DFT results

At the rSCAN level, WPt5 in P4/mmm shows a DOS near E<sub>F</sub> (about ±0.2 eV) of 1.144 states/eV per atom.
According to PBEsol, cubic Mn<sub>3</sub>Pt in Pm-3m (moments aligned in the same direction) has a DOS near E<sub>F</sub> (about ±0.2 eV) of 1.255 states/eV per atom, a mean magnitude of the group velocity on the Fermi surface of 3.411 10⁵ m/s, a spin polarisation near the Fermi level of 16.34 % and a largest on-site spin moment of 0.486 μB. Measurements on Mn3Pt (Pm-3m) find an ordered moment of 3 μB (for Mn, give or take 0.3, at 77 K, by neutron diffraction, on a powder).